First-principles data

trigonal Nb2SSeTe2 in No. 156 | PBE+D3(BJ) | density of states within about 0.2 eV of the Fermi energy 1.058 states/eV per atom
hexagonal SiGe in No. 187 | GFN1-xTB (tight binding) | polycrystalline shear modulus in the Voigt-Reuss-Hill approximation 37.45 GPa | polycrystalline Young's modulus (Hill) 96.44 GPa | single-crystal elastic constant C11 133.6 GPa | single-crystal elastic constant C12 51.60 GPa | single-crystal elastic constant C13 40.90 GPa | single-crystal elastic constant C33 147.6 GPa
trigonal KTlCl2 in No. 164 | MACE-MPA-0 (machine-learned potential) | enthalpy of formation -1.57 eV/atom
orthorhombic WMo2 in No. 69 | r²SCAN | density of states within about 0.2 eV of the Fermi energy 0.483 states/eV per atom | average Fermi velocity 8.234 10⁵ m/s
rhombohedral SnSi6Ge7 in No. 146 | PET-OMat-S (machine-learned potential) | single-crystal elastic constant C44 42.73 GPa | Hill-averaged Poisson ratio 0.213 | empirical-model Hv 7.197 GPa | polycrystalline P-wave velocity 5.631 km/s | speed of sound (shear waves, polycrystal) 3.398 km/s | Debye temperature from elastic wave velocities 394.1 K
BaCaTiO4 in I4mm | GGA-PBEsol (remark: doubtful) | effective mass of electrons 0.61 m_e
alpha-Sn | AM05 | V/N 35.3 Å³/atom; vs experiment: volume = 34.19 Å³/atom (diffraction)
monoclinic HfMo2N3 in No. 12, -1.6% uniaxial strain along [010] | PET-OMat-S (machine-learned potential) | strain energy per atom 3.012 meV/atom | uniaxial tensile stress (negative in compression) -5.583 GPa
monoclinic GaB3N3As in No. 8, at 4 GPa | LDA | V/N 10.8 Å³/atom
rhombohedral CdFeC2O6 in No. 148, on the lattice of CaCdC2O6 | PBEsol+U | maximum atom-resolved spin moment 3.789 Bohr magnetons
tetragonal Sr2Fe2O5 in No. 123 | GGA-PBE | V/N 12.8 Å³/atom; vs experiment: Sr2Fe2O5 (Ima2): volume = 13.57 Å³/atom (diffraction)
rhombohedral YScB2O6 in No. 148, +2% biaxial strain in the (0001) plane | HSE03 | calculated lowest direct band-gap energy E_dir 6.138 eV